formula; space group; system; functional; theoretical minimum direct band gap [eV]; lab value
FO2Sb; Cc; -; DD-RSH-CAM; 4.113; -
KTaO3 (potassium tantalum oxide); Pm-3m; +2.4% uniaxial strain along [001], other dimensions held; hybrid DFT (HSE06); 4.131; unstrained KTaO3 (Pm-3m): smallest direct gap = 4.15 eV (295 K, spectroscopic ellipsometry)